Calculated properties

Calculations on LaCo2Al (Pmmn) with r2SCAN meta-GGA yield a mean atomic volume of 19.8 Å3/atom. With r2SCAN+rVV10, we obtain for Sc3Zr3Si2P4S24Cl (P1) a mean atomic volume of 23.1 Å3/atom. With r2SCAN meta-GGA, we obtain for MnPd4Te (I4/mmm) a mean atomic volume of 18.0 Å3/atom. Calculations on CdTe (Pbca) with HSEsol yield a mean atomic volume of 35.7 Å3/atom. Experiment gives CdTe (F-43m) a volume of 34.01 Å³/atom (diffraction). Calculations on LiBe4P3 (I4mm) with r2SCAN meta-GGA yield a mean atomic volume of 14.3 Å3/atom. Calculations on Ti4VCo2B12 (Immm) with r2SCAN meta-GGA yield a mean atomic volume of 8.2 Å3/atom. Calculations on Ba2ZnZrS5 (I4/mmm) with r2SCAN meta-GGA yield a mean atomic volume of 28.6 Å3/atom. With r2SCAN meta-GGA, we obtain for Al2RuO5 (P2_1/c) a mean atomic volume of 9.2 Å3/atom. With r2SCAN meta-GGA, we obtain for Ti2Ni2In (P4/mbm) a mean atomic volume of 14.7 Å3/atom. Calculations on NiMnTi2N4 (Pmm2) with r2SCAN meta-GGA yield a mean atomic volume of 10.7 Å3/atom. With r2SCAN meta-GGA, we obtain for Tl2Sn2TaO5 (P2_1/c) a mean atomic volume of 17.5 Å3/atom. With r2SCAN meta-GGA, we obtain for Li2TaO3 (Cmcm) a mean atomic volume of 9.2 Å3/atom.